{"formula": "CoPd", "sg": "Pmma", "xc": "vdW-DF", "density of states within about 0.2 eV of the Fermi level [states/eV per atom]": 1.101, "mean Fermi velocity [10⁵ m/s]": 2.678, "spin polarisation near the Fermi level [%]": -77.97, "largest spin moment on one atom [μB]": 1.858, "experiment": "CoPd (alloy, Fm-3m): ordered moment = 2 μB (for Co, neutron diffuse scattering)"}
{"formula": "Au2CuPbTe4", "sg": "I-42m", "xc": "DFT-PBEsol", "volume [Å³/atom]": 30.4}